Calculated properties

compound  symmetry  case  method  remark  calculated band-gap energy [eV]  measured
trigonal AuBa2O3Sb  #156  -  r2SCAN+rVV10  -  2.16  -
MgAl6P6Te  P63  -  DD-RSH-CAM with spin-orbit coupling  -  2.88  -
tetragonal sodium lithium manganese phosphide NaLi2MnP2  #122  -  DFT (r2SCAN)  -  0.00  -
rhombohedral calcium tungsten oxide Ca3WO6  #146  -  r2SCAN+U  -  4.02  Ca3WO6 (P21/c): band gap 3.6 eV (powder, diffuse reflectance)
rhombohedral lanthanum thorium oxide La2ThO5  #166  -  hybrid DFT (HSE06)  -  5.58  -
cubic lutetium gold oxide Lu3AuO  #221  -  DFT (r2SCAN)  -  0.00  -
tetragonal samarium cadmium germanide Sm2CdGe2  #127  -  DFT-PBE  4f levels left out  0.00  -
Li3P7  R3m  -  r2SCANh  -  2.68  -
tetragonal barium magnesium arsenide BaMg2As2  #139  -  HSEsol  -  0.98  -
tetragonal potassium sodium palladium hydride K2Na2PdH4  #139  -  r2SCAN+rVV10  -  0.00  -
rhombohedral thallium molybdenum oxide Tl4MoO5  #161  -  DFT (r2SCAN)  -  2.82  -
monoclinic As2Li4Se3  #13  -  hybrid DFT (HSE06)  -  2.31  -
trigonal calcium lead fluoride CaPb2F6  #164  -  hybrid DFT (HSE06)  -  5.95  -
rhombohedral calcium magnesium nickel boride Ca2MgNi7B2  #160  -  DFT (r2SCAN)  -  0.00  -
orthorhombic barium zinc antimonide BaZn2Sb2  #62  spin polarisation off  DFT (r2SCAN)  -  0.10  -
orthorhombic rubidium lithium phosphide Rb2LiP  #63  -  HSEsol  -  1.51  -
tetragonal Br2Cl2Cs2Sr  #139  -  hybrid DFT (HSE06)  -  5.66  -
rhombohedral IK3Na2Se4  #166  -  r2SCAN+rVV10  -  1.28  -
monoclinic FLiO3S  #12  -  hybrid DFT (HSE06)  -  8.18  -
trigonal YMgPt2Sn intermetallic  #156  -  DFT-PBE  -  0.00  -
tetragonal strontium cobalt iron oxide Sr5Co2Fe2O11  #139  -  DFT (r2SCAN)  -  0.69  -
cubic rubidium copper rhodium chloride Rb2CuRhCl6  #225  -  hybrid DFT (HSE06)  -  1.45  -
rhombohedral potassium platinum sulfide K4PtS2  #166  -  hybrid DFT (HSE06)  -  2.29  -
rhombohedral lutetium scandium oxide LuScO3  #148  -  hybrid DFT (HSE06)  -  6.37  -
orthorhombic Cd2I2S2Se  #38  -  hybrid DFT (HSE06)  -  2.20  -
trigonal Cl3I4Nb3Te  #156  -  hybrid DFT (HSE06)  -  1.56  -
Na2TaSbO6  R-3  -  hybrid DFT (HSE06)  -  4.90  -
tetragonal barium titanium tin nitride Ba2TiSnN4  #129  -  DFT (r2SCAN)  -  0.65  -
orthorhombic BHN2Ra2  #63  -  r2SCANh  -  2.73  -
trigonal manganese nickel antimonide Mn2Ni2Sb  #156  -  DFT (r2SCAN)  -  0.00  -
Cs2ThF6  C2/m  -  DFT-PBEsol  -  6.42  -
trigonal Cl2In2SrTe2  #156  -  DD-r2SCANH with spin-orbit coupling  -  2.30  -